Computed values

Compound & Space group & System & experimental value & Theory & Volume [Å³/atom] \\
\hline
NaMoTl2F6 & Fm-3m & +2% biaxial strain in the (111) plane & unstrained NaMoTl2F6 (Fm-3m): volume = 16.17 Å³/atom (diffraction) & DFT (r2SCAN) & 16.2 \\
CdHgSeTe & P3m1, trigonal & - & - & DFT (r2SCAN) & 32.3 \\
Ag$_{2}$InGaTe$_{4}$ & I$\bar{4}$, tetragonal & at 8 gigapascals & - & DFT (r2SCAN) & 28.4 \\
Mg$_{2}$Cd$_{2}$Zn$_{2}$SeS$_{5}$ & P1, triclinic & - & - & DFT (r2SCAN) & 23.0 \\
B$_{2}$CTe & I$\bar{4}$2d, tetragonal & at 5 gigapascals & - & PET-OMat-S (machine-learned potential) & 11.3 \\
SrLa$_{2}$Ag & P4mm, tetragonal & - & - & DFT (r2SCAN) & 35.2 \\
calcite-type magnesium carbonate & - & - & volume = 9.30 Å³/atom (diffraction) & optPBE-vdW & 9.6 \\
MgScIrSi & F$\bar{4}$3m, cubic & - & - & MACE-MPA-0 (machine-learned potential) & 15.6 \\
rutile SnO2 & P42/mnm & - & volume = 11.92 Å³/atom (diffraction) & AM05 & 12.2 \\
Al$_{3}$In$_{2}$NAs$_{4}$ & Imm2, orthorhombic & - & - & MACE-MPA-0 (machine-learned potential) & 22.4 \\
Au$_{3}$Ag & Pmm2, orthorhombic & - & - & DFT (r2SCAN) & 17.5 \\
SrIrCuZn & R3m, rhombohedral & ε_[1$\bar{1}$00] = -0.5%, uniaxial & - & DFT (PBEsol) & 20.7 \\
NbRh & P2/m & - & NbRh (P4/mmm): volume = 15.38 Å³/atom (diffraction) & DFT (r2SCAN) & 15.7 \\
NaAuBaSe2 & P2/c & - & - & PET-OMat-S (machine-learned potential) & 31.0 \\
AgSn$_{3}$ & R$\bar{3}$m, rhombohedral & - & - & hybrid DFT (HSE06) & 25.8 \\
TiTa4Mo & C2/m & +1.5% uniaxial strain along [100] & - & DFT (PBEsol) & 17.1 \\
CaRu$_{2}$S$_{5}$O & Cm, monoclinic & - & - & DFT (PBEsol) & 16.0 \\
InAl$_{3}$N$_{2}$As$_{2}$ & P3m1, trigonal & at 20 gigapascals & - & DFT (PBEsol) & 15.0 \\
Au$_{4}$Sn & I$\bar{4}$2m, tetragonal & - & - & vdW-DF3-opt1 & 21.5 \\
Na$_{2}$NiPd$_{2}$Se$_{4}$ & Fmmm, orthorhombic & - & - & DFT (PBEsol) & 21.5 \\
GaAl$_{2}$P$_{3}$ & Immm, orthorhombic & - & - & SG4 & 16.0 \\
Ti4Cu3Hg & I4/mmm & - & - & DFT (PBEsol) & 14.7 \\
Sc$_{4}$Se$_{3}$O$_{4}$ & Amm2, orthorhombic & - & - & DFT (PBEsol) & 15.0 \\
WMo$_{3}$ & Cmmm, orthorhombic & - & - & DFT (LDA) & 15.3 \\
V2Fe & P-3m1 & at 5 GPa & - & HISS & 11.5 \\
KGaSi & P6$_{3}$/mmc, hexagonal & - & - & WC & 26.8 \\
ZrAgGe2 & P4/nmm & - & - & DFT (PBEsol) & 17.5 \\
Ir$_{2}$In$_{3}$ & P$\bar{3}$m1, trigonal & - & - & optB88-vdW & 20.0 \\
CdHgZn$_{3}$S$_{5}$ & R3m, rhombohedral & - & - & DFT (r2SCAN) & 21.9 \\
Ba$_{2}$SiGeSe$_{6}$ & C2, monoclinic & - & - & TM & 28.4 \\
Ti$_{2}$S$_{2}$SeTe & P3m1, trigonal & - & - & DFT (LDA) & 19.8 \\
K$_{2}$LiF$_{3}$ & C2/c, monoclinic & - & - & PET-MAD-S 1.6 (machine-learned potential) & 15.8 \\